Computed values

rhombohedral H4MnAs3NS6 in R3 / DFT (r2SCAN) / mean atomic volume 18.3 Å³ per atom [experiment: volume 17.63 Å³/atom (93 K, diffraction)]
cubic ordered Cd0.25Hg0.75S in P-43m, (110) plane strained biaxially by -3% / MACE-MPA-0+D3(BJ) (machine-learned potential) / mean atomic volume 25.2 Å³ per atom
monoclinic ordered Mg3Si0.5Ge1.5 in Cm / SevenNet-l3i5 (machine-learned potential) / mean atomic volume 20.0 Å³ per atom
cubic Rh7Al intermetallic in Fm-3m, (001) plane strained biaxially by -1.5% / PET-MAD-S 1.6 (machine-learned potential) / mean atomic volume 13.4 Å³ per atom
tetragonal hafnium zirconium tin arsenide (HfZrSn2As2) in P4mm / DFT (r2SCAN) / mean atomic volume 21.6 Å³ per atom
tetragonal Lu2Ge2O7 in P4_32_12 / r2SCAN+D3(BJ)-ATM / mean atomic volume 12.5 Å³ per atom [experiment: volume 12.43 Å³/atom (diffraction)]
rhombohedral VMoS2Te2 in R3m / r2SCAN+D3(BJ) / mean atomic volume 21.5 Å³ per atom
monoclinic cerium yttrium rhodium phosphide (CeY3Rh4P4) in C2, (001) plane strained biaxially by +1% / DFT (PBEsol) / mean atomic volume 18.3 Å³ per atom
Ag15P4S16Cl3 in I-43d, -3% biaxial strain in the (110) plane / hybrid DFT (HSE06) / mean atomic volume 21.7 Å³ per atom [experiment: unstrained Ag15P4S16Cl3 (I-43d): volume 21.49 Å³/atom (diffraction)]
rhombohedral Zr2RuCo intermetallic in R-3m / PET-OMat-S (machine-learned potential) (remark: not the ground state) / mean atomic volume 17.0 Å³ per atom
monoclinic strontium iron copper oxide (Sr2FeCuO4) in C2/m / hybrid DFT (HSE06) / mean atomic volume 15.3 Å³ per atom
orthorhombic TiTaCo4Ir2 intermetallic in Pmm2 / DFT (PBEsol) / mean atomic volume 12.4 Å³ per atom
RbGaHf2O6 in P4/mmm, +1.5% biaxial strain in the (110) plane / DFT (r2SCAN) / mean atomic volume 14.7 Å³ per atom
monoclinic Ag3AsO4 in C2/c / DFT (PBEsol) / mean atomic volume 14.3 Å³ per atom [experiment: Ag3AsO4 (P-43n): volume 14.31 Å³/atom (diffraction)]
Ga8Se5S3 in P3m1, +2% biaxial strain in the (0001) plane / r2SCAN+D3(BJ) / mean atomic volume 24.0 Å³ per atom
ScCrO4 in Cmcm / MACE-MPA-0 (machine-learned potential) / mean atomic volume 13.3 Å³ per atom
tetragonal scandium zirconium nitride (ScZrN2) in P4/mmm / DFT (r2SCAN) / mean atomic volume 11.7 Å³ per atom
tetragonal TaNbPd3 intermetallic in P4mm / DFT (PBEsol) / mean atomic volume 15.8 Å³ per atom
trigonal Al2Ga2N3As in P3m1, ε_[0001] = -1.2%, uniaxial / DFT (PBEsol) / mean atomic volume 13.3 Å³ per atom
triclinic C4H5BrClN3 in P-1, (001) plane strained biaxially by +3% / PET-OMAD-S+D3(BJ) (machine-learned potential) / mean atomic volume 11.6 Å³ per atom [experiment: unstrained C4H5BrClN3 (P-1): volume 11.97 Å³/atom (158 K, diffraction)]
Ti2Mo2Ru in I4/mmm, -1.2% uniaxial strain along [100] / DFT (PBEsol) / mean atomic volume 14.7 Å³ per atom
rhombohedral Co4P4Se3S in R3, (11-20) plane strained biaxially by +3% / hybrid DFT (HSE06) / mean atomic volume 14.7 Å³ per atom
orthorhombic Cd2Zn2SeTe3 in Fmm2 / hybrid DFT (HSE06) / mean atomic volume 30.4 Å³ per atom
Mg2Ir2Ga3 in C2/m / PET-OMat-S (machine-learned potential) / mean atomic volume 17.4 Å³ per atom